DFT (PBEsol) predicts that Al4NAs2Sb [I-4, tetragonal] has an E_f of -0.42 eV atom⁻¹.
OFR2 gives NiTiAl2 [P3m1] a cell volume per atom of 14.4 Å³ per atom.
r2SCAN meta-GGA gives Sr2CN2O [R-3m, rhombohedral] a conduction-band effective mass of 0.77 m₀.
HSE06 hybrid DFT predicts that Ca2CuO3 (dicalcium cuprate) [Immm, orthorhombic] ((100)-plane biaxial strain: +2%, cell clamped out of plane) has a density of states N(E) averaged over approximately E_F ± 0.2 eV of 0.090 states/eV per atom, a strain energy per atom of 11.40 meV atom⁻¹ and a mean biaxial stress (tension positive) of 6.965 GPa.
GFN1-xTB (tight binding) predicts that Al2Ga5PAs6 [R3m, rhombohedral] has a cell volume per atom of 23.1 Å³ per atom.
HSE06 hybrid DFT gives NiPdLaP2 [I-4m2, tetragonal] a K_0 of 140 GPa.
CHGNet 0.3.0 (machine-learned potential) gives NiCo7Ti4 [P2/m, monoclinic] (external pressure of 10 GPa) a lowest optical-branch frequency at the BZ center (negative for an imaginary mode) of -120.0 cm-1.
DFT-LDA gives Al2GaPd2 [C2/m, monoclinic] a density of states N(E) averaged over approximately E_F ± 0.4 eV of 0.247 states/eV per atom.
DFT (PBEsol) predicts that α-AuTi has a density of states N(E) averaged over approximately E_F ± 0.2 eV of 0.523 states/eV per atom, a mean Fermi speed of 4.238 10⁵ m/s, a modulus of rigidity (Hill average) of 71.18 GPa, a Young's modulus (Voigt–Reuss–Hill average) of 186.3 GPa, an elastic stiffness constant C11 of 208.1 GPa and an elastic stiffness constant C12 of 141.0 GPa.
DFT-LDA gives GaSb3Se3Te3 [Pm, monoclinic] a lowest optical-branch frequency at the BZ center (negative for an imaginary mode) of 29.86 cm-1.
MACE-MPA-0 (machine-learned potential) gives Ba2Zn2SiSn [P-6m2, hexagonal] a cell volume per atom of 30.0 Å³ per atom.
HSE06 hybrid DFT gives AlInSTe [Pm, monoclinic] a calculated electronic band gap of 1.25 eV.
DFT-LDA predicts that Hg2Ag2P2Se3S5 [P1, triclinic] has a ΔE_mix vs. Pc AgHgPS4 and Pc AgHgPSe4 of 2.086 meV atom⁻¹.
DFT (PBEsol) predicts that VWSiGe3 [Cm, monoclinic] has an electrical resistivity at 300 K of 17.5 uOhm cm.
r2SCAN meta-GGA predicts that AgAuCl6 [R-3, rhombohedral] ((0001) plane strained biaxially by -0.5%) has a calculated electronic band gap of 0.50 eV.
r2SCAN meta-GGA gives In6Au2CuPd3 [R-3, rhombohedral] a lattice parameter along the a axis of 7.295 Å, a unit cell dimension c of 16.21 Å, a density of 9.773 g/cm³ and a nearest-neighbor distance averaged over all atoms of 2.686 Å.
r2SCAN meta-GGA predicts that chalcopyrite CuInSe2 [I-42d] (+1.6% biaxial strain in the (110) plane) (remark: without LO-TO splitting) has a highest Γ-point phonon frequency of 205 cm-1. Experimentally, unstrained CuInSe2 (I-42d) has a highest zone-centre phonon of 212 cm⁻¹ (unpolarised far-infrared reflectivity).
r2SCAN meta-GGA gives Al2IrNb [P4/mmm, tetragonal] an elastic stiffness constant C13 of 140.0 GPa, an elastic stiffness constant C33 of 243.5 GPa, an elastic stiffness constant C44 of 136.7 GPa, a Hill-averaged Poisson ratio of 0.270, an aggregate compressional wave velocity V_P of 5.909 km/s and a transverse sound velocity v_t of the polycrystalline aggregate of 3.318 km/s.
PET-OMat-S (machine-learned potential) predicts that SnPbSi2 [R3m] has a modulus of rigidity (Hill average) of 12.92 GPa, a Young's modulus (Voigt–Reuss–Hill average) of 35.23 GPa, an elastic stiffness constant C11 of 61.56 GPa, an elastic stiffness constant C12 of 27.81 GPa, an elastic stiffness constant C13 of 37.55 GPa and an elastic stiffness constant C33 of 59.31 GPa.
rSCAN predicts that TiTaN [P31m, trigonal] has a density of states N(E) averaged over approximately E_F ± 0.2 eV of 0.366 states/eV per atom.
HISS predicts that ordered Be2Zr0.5Ti0.5 [Immm, orthorhombic] ((001) plane strained biaxially by +0.5%) has a cell volume per atom of 12.4 Å³ per atom.
HSE06+BSE predicts that SiF4 (silicon(IV) fluoride) [I-43m, cubic] (external pressure of 4 GPa) has an E_b^exc of the direct-exciton ground state of 3.041 eV, a lowest bright exciton energy of 8.855 eV and a real part of the complex refractive index at 589 nm with excitonic effects of 1.411.
rVV10 predicts that Ga2Tl2Se3Te [R3m, rhombohedral] ((0001) plane strained biaxially by +1.6%) (remark: doubtful: the gap is so narrow that the bands may be crossed or inverted) has a calculated electronic band gap of 0.11 eV.
r²SCAN-L predicts that SnZnMg [P6_3/mmc, hexagonal] (remark: doubtful) has a density of states N(E) averaged over approximately E_F ± 0.2 eV of 0.325 states/eV per atom.